Computed values

PBEsol gives D022 VAl3 (+1% biaxial strain in the (110) plane) a volume of 14.7 Å³ per atom.

HSE06+D3(BJ) predicts that triclinic WOCl4 (P-1) has a volume of 23.7 Å³ per atom. Experiment gives WOCl4 (I4) a volume of 23.94 Å³/atom (diffraction).